Computed values

| compound | space group | system | theory | average volume per atom [Å3/atom] | observed |
|---|---|---|---|---|---|
| MgBaTe₂ | Pnma | - | r2SCAN+rVV10 | 35 | - |
| Ni₂SiTe₂ | P6₃/mmc | - | r2SCAN+rVV10 | 20 | - |
| BaTh(PO4)2 | C2/c | - | DFT-r2SCAN | 14 | - |
| Sr₂As | I4/mmm | - | r2SCAN+rVV10 | 32 | - |
| Co₂NaB₂ | I4/mmm | - | DFT-r2SCAN | 13 | - |
| Ag₄K₂S₃ | C2/m | - | r2SCANh | 23 | volume 22.82 Å³/atom (diffraction) |
| MgCs₂Cl₄ | I4/mmm | nonmagnetic calculation | DFT-r2SCAN | 32 | MgCs2Cl4 (Pnma): volume 34.72 Å³/atom (diffraction) |
| 3R-moly disulfide | - | - | r2SCAN+rVV10 | 18 | volume 17.61 Å³/atom (diffraction) |
| Cu₂O (red copper oxide) | Pn3̄m | - | DFT-r2SCAN | 13 | volume 12.96 Å³/atom (diffraction) |
| ZnDyCsSe₃ | Cmcm | - | DFT-r2SCAN | 30 | volume 29.59 Å³/atom (153 K, diffraction) |
| MoMg₃O₆ | R3̄ | - | DFT-r2SCAN | 11 | - |
| Y24Al7MoO48 | P1 | - | DFT-r2SCAN | 13 | - |
| HfMnF₆ | Fm3̄m | - | r2SCAN+U | 17 | - |
| InSc | P4/mmm | - | r2SCAN+rVV10 | 22 | - |
| SnHgAg₂TeSe₃ | Cm | - | DFT-r2SCAN | 30 | - |
| Al₄Mo | Cm | - | DFT-r2SCAN | 16 | - |
| ZnMg₂O₃ | Cmc2₁ | - | DFT-HSE06 | 12 | - |
| PrNiGe | Pnma | - | DFT-r2SCAN | 19 | - |
| Na2UTe2O10 | C2/m | - | r2SCAN+rVV10 | 14 | - |
| Cs16LiCu15Se16 | C2/m | - | HSEsol | 32 | - |
| SnBr₂ (tin dibromide) | Pnma | - | r2SCAN+rVV10 | 31 | - |
| Al₂Ba₄NaB₈O₁₈Cl₃ | P4₂nm | - | DFT-r2SCAN | 14 | volume 13.74 Å³/atom (293 K, diffraction) |
| Ca8Nb7VO24(O2)4 | P1 | - | DFT-r2SCAN | 14 | - |
| TlBO₃ | R3̄c | - | r2SCAN+rVV10 | 11 | - |
| Ni₄YP₂ | P4₂/mnm | - | DFT-r2SCAN | 13 | - |
| Sn₄Fe | P4/mmm | - | DFT-r2SCAN | 24 | - |
| BaPd3Ga2 | P6/mmm | - | DFT-r2SCAN | 19 | - |
| Mn₃SiC | R3̄m | - | DFT-r2SCAN | 12 | - |
| CuYBaS₃ | Cmcm | - | DFT-r2SCAN | 23 | - |
| Pt7InSi2 | I4/mmm | - | DFT-r2SCAN | 16 | - |
| V₃₆C₂₃Cl | Pmm2 | nonmagnetic calculation | DFT-r2SCAN | 10 | - |
| W₂Y₂O₇ | C2/m | - | r2SCAN+U | 12 | - |